Simulation summary

DFT (PBEsol) gives a Ni_Cd center in cadmium indate [#141] (1 in 4) (remark: doubtful: the run may have ended in a false, metastable or unconverged electronic or spin state) a net magnetic moment of the simulation cell (spin only) of 2.074 Bohr magnetons and a highest spin moment of any atom of 1.578 Bohr magnetons.
SOGGA gives Ga substituting for Hg in MnHgTe2 [R-3m] (1 in 7) a density of states N(E) averaged over approximately EF ± 0.4 eV of 0.503 states/eV per atom, a spin polarisation in the vicinity of the Fermi level of 5.24 %, a net magnetic moment of the simulation cell (spin only) of 23.4 Bohr magnetons and a highest spin moment of any atom of 3.353 Bohr magnetons.
DFT (PBEsol) predicts that LaZnAsN [#186] has a heat of formation of -0.7 eV per atom.
hybrid DFT (HSE06) predicts that Pb substituting for Sc (site 2 of 2) in Sc2InAlN4 [P4mm] (1 in 8) (remark: doubtful: a missing or small moment may come from starting with too little spin, or none) has a calculated widest band gap in the vicinity of the Fermi level of 0.617 eV, a calculated electronic gap between occupied and empty levels of 0.000 eV, a net magnetic moment of the simulation cell (spin only) of 0.000 Bohr magnetons and a highest spin moment of any atom of 0.000 Bohr magnetons.
rev-vdW-DF2 gives a (10-10)-oriented BaAu5 surface [#191] (4.0 Å film) (remark: doubtful: it includes the strain energy of another functional's geometry) an E_surf of 1.1 J/m².
r2SCAN+rVV10 gives Cu substituting for Co (8-fold site) in Co5Si3 [P63/mcm] (1 in 20) (remark: doubtful: the cells may be in different spin or electronic states, so their differences needn't come from the stated change) a density of states N(E) averaged over approximately EF ± 0.4 eV of 0.488 states/eV per atom, a spin polarisation in the vicinity of the Fermi level of -40.32 %, a net magnetic moment of the simulation cell (spin only) of 17.62 Bohr magnetons and a highest spin moment of any atom of 1.278 Bohr magnetons.
SevenNet-0 (machine-learned potential) gives a Cd_Ge^{0} center in Cd2GeSe4 [#82] (35-atom cell, from the pure elements) a defect formation energy of 0.8 eV.
DFT (LDA) gives a Ge_O center (site 3 of 4) in yttrium indium oxide [#185] (1 in 18) (remark: doubtful: it includes the strain energy of another functional's geometry) an energy of substitution of 8.9 eV.
hybrid DFT (HSE06) predicts that a Nb_Mo center (next to 8 Mo and 4 Ni) in Mo6PtNi [#123] (1 in 24) has a density of states N(E) averaged over approximately EF ± 0.4 eV of 0.693 states/eV per atom.
r2SCAN+SOC gives a (010)-oriented LaN2 surface [#15] (6.1 Å film) (remark: doubtful: it includes the strain energy of another functional's geometry) an E_surf of 1.1 J/m².
hybrid DFT (HSE06) gives Ta4NbC4 [#87] (remark: doubtful: it includes the strain energy of another functional's geometry) a heat of formation of -0.8 eV per atom.
hybrid DFT (HSE06) gives a V_O^{0} center (next to 3 Si) in GeSiO4 [#47] (48-atom cell) a calculated widest band gap in the vicinity of the Fermi level of 3.251 eV and a calculated electronic gap between occupied and empty levels of 3.251 eV.
MACE-MPA-0 (machine-learned potential) gives C [Fd-3m] a mean atomic volume of 6 Å³/atom. In the lab, it shows a volume of 5.67 Å³/atom (diffraction).
r2SCAN+SOC gives the (101) surface of Sc2RuZn2 [I4/mmm] (9.4 Å film) a vacuum work function of 3.2 eV.
DFT (r2SCAN) predicts that a Sn_i^{0} center in K2CdSn [#63] (32-atom cell) has a net magnetic moment of the simulation cell (spin only) of 0.000 Bohr magnetons and a highest spin moment of any atom of 0.000 Bohr magnetons.
SOGGA gives a Cl_i^{0} center in BaZnCl4 [#60] (24-atom cell, from the pure elements) (remark: doubtful: it includes the strain energy of another functional's geometry) a defect formation energy of 0.8 eV.
BEEF-vdW predicts that an Ag_Co^{0} center (next to 3 Ag, 8 Co and 1 Cu) in Co6AgCu [#12] (32-atom cell, from the pure elements) (remark: doubtful: it includes the strain energy of another functional's geometry) has a defect formation energy of 1.1 eV.
DFT (PBEsol) gives a Na_Fe^{0} center in NaAcFeH6 [#156] (54-atom cell, from the pure elements) a defect formation energy of 1.8 eV.
HISS gives a (010) film of TaPd6Cu5 (about 12 Å thick ({110} on the underlying tetragonal axes)) a density of states N(E) averaged over approximately EF ± 0.2 eV of 0.232 states/eV per atom.
r2SCAN+SOC gives the (0001) surface of Mg8ScPt6 [R-3] (10.8 Å film) a vacuum work function of 3.3 eV.
DFT (r2SCAN) gives CaMgTe2Mo2O12 [#81] a directional harmonic mean hole mass ⟨1/mh*⟩⁻¹ of 2.727 m_e.
r2SCAN+D3(BJ) predicts that Bi4SeTe5 [P2/m] has an onset energy of strong light absorption (abs. coeff. 10/μm) of 1.357 eV, a reflectance (589 nm) of 61.89 %, a refractive index at 589 nm of 6.266, a refractive index at 193 nm of 1.095 and an extinction coefficient at 193 nm of 1.026.
hybrid DFT (HSE06) predicts that Ag4Cl3Br [I-42m] has a calculated widest band gap in the vicinity of the Fermi level of 2.675 eV and a calculated electronic gap between occupied and empty levels of 2.675 eV.
DFT (r2SCAN) gives BiInO3 [Pnma] an a-axis lattice constant of 6.038 Å, a b of 8.126 Å and a c-axis length of 5.600 Å. Experimentally, BiInO3 (Pnma) has a = 5.955, b = 8.386, c = 5.602 Å (diffraction, on the paper's own axes).